Computed values

HfVSi2C4 [P3m1] by SevenNet-0 (machine-learned potential) → stiffness matrix element C44 49.12 GPa, Poisson's ratio (Voigt–Reuss–Hill average) 0.363, isotropic aggregate VP 7.108 km s⁻¹, polycrystalline shear wave velocity 3.300 km s⁻¹, Debye temperature (elastic) 484.6 K
akimotoite (MgSiO3) [R-3] by PET-OMAD-S (machine-learned potential) → stiffness matrix element C44 103.3 GPa, Poisson's ratio (Voigt–Reuss–Hill average) 0.238, isotropic aggregate VP 9.816 km s⁻¹, polycrystalline shear wave velocity 5.754 km s⁻¹, Debye temperature (elastic) 918.3 K; vs lab value: C44 = 104 GPa (single crystal, Brillouin spectroscopy at room conditions), Poisson's ratio = 0.24 (akimotoite), longitudinal speed of sound = 10.11 km/s (ilmenite, 298 K, isotropic aggregate (VRH)), transverse speed of sound = 5.89 km/s (akimotoite), Debye temperature = 943 K (from elastic constants, from the density and sound velocities measured by Weidner and Ito)
RuPtP [F-43m] by SOGGA → stiffness matrix element C44 62.50 GPa, Poisson's ratio (Voigt–Reuss–Hill average) 0.331, isotropic aggregate VP 5.668 km s⁻¹, polycrystalline shear wave velocity 2.848 km s⁻¹, Debye temperature (elastic) 393.6 K
NiNbAl2 [P4/mmm] by PET-OMat-S (machine-learned potential) → stiffness matrix element C44 106.4 GPa, Poisson's ratio (Voigt–Reuss–Hill average) 0.260, isotropic aggregate VP 6.617 km s⁻¹, polycrystalline shear wave velocity 3.771 km s⁻¹, Debye temperature (elastic) 510.1 K